## zirconium monosilicide, (010) surface slab, ≈8 Å thick, Si → C substitution at the outermost Si sites
DFT-PBE results
calculated energy gap: 0.00 eV

## (110) HfPdBi surface in I4mm, 14.3 Å thin film
WC results
DOS near EF (about ±0.2 eV): 0.717 states/eV per atom

## InTe in C2/m, (110) surface, 12.4 Å film
WC results
calculated minimum vertical band gap: 0.622 eV
lab value: bulk InTe (tetragonal TlSe-type, I4/mcm): band gap = 0.4 eV (77 K, scanning tunnelling spectroscopy)

## MoW2O9 in Cmmm
DFT-PBE results
V/N: 15.2 Å^3/atom

## BiSbN2F2 in C2/c
PBE+D3(BJ) results
calculated largest energy gap near the Fermi level: 1.872 eV
calculated electronic gap between occupied and empty levels: 1.872 eV

## CaLaCu4Ge4 in C2/m
PET-OMAD-S (machine-learned potential) results
V/N: 17.3 Å^3/atom

## IrRu in C2/m
DFT-PBEsol results
heat of formation: -0.04 eV per atom

## (11-20) potassium lutetium tetrafluoride surface in R-3m, 7.7 Å thin film
HSE06@PBE results
electron affinity χ: 1.04 eV

## Al3BP4, two-dimensional crystal
DFT-r2SCAN results
electron affinity χ: 3.69 eV

## Sc2GaN3 in Cmc21, (100) surface, 5.4 Å film
DFT-r2SCAN results
surface energy σ: 1.66 J/m^2

## W3Ge2Si4 in C2/m
DFT (LDA) results
remark: without LO-TO splitting
maximum zone-center phonon frequency (no LO-TO splitting): 416 cm⁻¹

## (010) Cs2Rb surface in Fmmm, 7.5 Å thin film
DFT-PBEsol results
surface energy σ: 0.08 J/m^2

## Bi3SbI12 in R3
AM05 results
electron band mass: 0.61 m₀

## HfZrSn2S8 in Pm
HSE06@PBE results
calculated minimum vertical band gap: 2.286 eV

## (001) B1 magnesium sulfide surface, 12.9 Å thin film
SCAN results
surface energy σ: 0.51 J/m^2

## GeSb2SeTe3 in R3m, two-dimensional crystal, 2 ML
DFT-HSE06 results
calculated minimum vertical band gap: 0.154 eV